Calculated properties

| compound | symmetry | case | method | remark | result | experiment |
|---|---|---|---|---|---|---|
| Fe<sub>2</sub>Pd | #15 | - | DFT-PBEsol | - | ⟨d<sub>NN</sub>⟩ (Fe site, 12-fold coordination) 2.615 Å | - |
| CaSe | Fm-3m | on the lattice of CaS | HSE06@PBE | - | computed lowest direct bandgap 3.961 eV | unstrained CaSe (Fm-3m): smallest direct gap 4.9 eV |
| ordered Sn<sub>0.5</sub>Si<sub>0.5</sub>O<sub>2</sub> | #4 | - | DFT (LDA) | doubtful: it includes the strain energy of another functional's geometry | formation energy per atom -2.32 eV per atom | - |
| BaO<sub>6</sub>SrTa<sub>2</sub> | #225 | - | DFT-PBEsol | - | formation energy per atom -3.01 eV per atom | - |